First-principles data

Fe2CoNi (space group Fm-3m, cubic)
functional: SevenNet-l3i5 (machine-learned potential)
volume: 10.7 Å³/atom

Li6LaYBi4 (space group P2/m, monoclinic)
functional: GGA-PBE
volume: 23.7 Å³/atom

HfZrVN3 (space group Imm2, orthorhombic), biaxial ε_∥ = +1%, (001) plane
functional: GGA-PBEsol
volume: 10.9 Å³/atom

In4PAs2Sb (space group Pmm2, orthorhombic), biaxial ε_∥ = +1.2%, (001) plane
functional: DFT-LDA
volume: 28.6 Å³/atom

Ga5N2P2As (space group R3m, rhombohedral), -1% uniaxial deformation along [0001]
functional: PET-MAD-S 1.6 (machine-learned potential)
volume: 16.9 Å³/atom

α-diplatinum silicide, +3.6% uniaxial deformation along [100]
functional: GGA-PBEsol
volume: 15.4 Å³/atom
experiment: unstrained Pt2Si (I4/mmm): volume 15.49 Å³/atom (diffraction)

ordered CdS0.75Se0.25 (space group P3m1, trigonal)
functional: GGA-PBE
volume: 27.1 Å³/atom

In5GaAs2P4 (space group P1, triclinic), -2% uniaxial deformation along [010]
functional: GGA-PBEsol
volume: 25.0 Å³/atom

scheelite-type yttrium vanadate (space group I41/a, tetragonal)
functional: PW91
volume: 12.1 Å³/atom
experiment: YVO4 (I41/amd): volume 13.28 Å³/atom (diffraction)

Co2NBr (space group P3m1)
functional: GGA-PBEsol
remark: doubtful
volume: 13.4 Å³/atom

HfTiN (space group Pmn21, orthorhombic), +0.8% uniaxial deformation along [010]
functional: r²SCAN
volume: 13.8 Å³/atom

MgZn5O6 (space group Cm, monoclinic), biaxial ε_∥ = -3.6%, (001) plane
functional: rigid-ion Morse (force field)
volume: 11.3 Å³/atom

Ti2SiGeO8 (space group Immm, orthorhombic)
functional: rigid-ion Morse (force field)
volume: 9.7 Å³/atom

NiCrP (space group P-62m, hexagonal)
functional: PET-OMat-S (machine-learned potential)
volume: 11.7 Å³/atom

InGa2As3 (space group P3m1, trigonal)
functional: GGA-PBE
volume: 25.7 Å³/atom

rock-salt TiN (space group Fm-3m)
functional: PBE+rVV10L
volume: 9.5 Å³/atom
experiment: volume 9.51 Å³/atom (diffraction)

ScB4As5 (space group R3m, rhombohedral)
functional: SevenNet-l3i5 (machine-learned potential)
volume: 15.8 Å³/atom

SrMnSbF (space group P4/nmm, tetragonal), biaxial ε_∥ = -0.75%, (001) plane
functional: r²SCAN
volume: 22.0 Å³/atom

Hf2GeSiO8 (space group I-4, tetragonal), biaxial ε_∥ = +1.6%, (001) plane
functional: SevenNet-l3i5 (machine-learned potential)
volume: 10.4 Å³/atom

δ-tungsten mononitride (space group P-6m2, hexagonal), biaxial ε_∥ = +1%, (0001) plane
functional: CHGNet 0.3.0 (machine-learned potential)
volume: 10.5 Å³/atom
experiment: unstrained WN (P-6m2): volume 10.23 Å³/atom (diffraction)

lanthanum manganese oxide (LaMnO3) (space group Pnma, orthorhombic), biaxial ε_∥ = +0.8%, (001) plane
functional: r²SCAN
volume: 12.1 Å³/atom
experiment: unstrained LaMnO3 (Pnma): volume 12.24 Å³/atom (diffraction)

TaNb6N7 (space group P-6m2, hexagonal), biaxial ε_∥ = -2.4%, (0001) plane
functional: MACE-MPA-0 (machine-learned potential)
volume: 10.6 Å³/atom

ordered Ge0.5Si4.5C (space group P3m1, trigonal), biaxial ε_∥ = +0.75%, (0001) plane
functional: GFN1-xTB (tight binding)
volume: 18.9 Å³/atom

RhCo (space group P-6m2, hexagonal), biaxial ε_∥ = +1.5%, (11-20) plane
functional: MACE-MPA-0 (machine-learned potential)
volume: 13.2 Å³/atom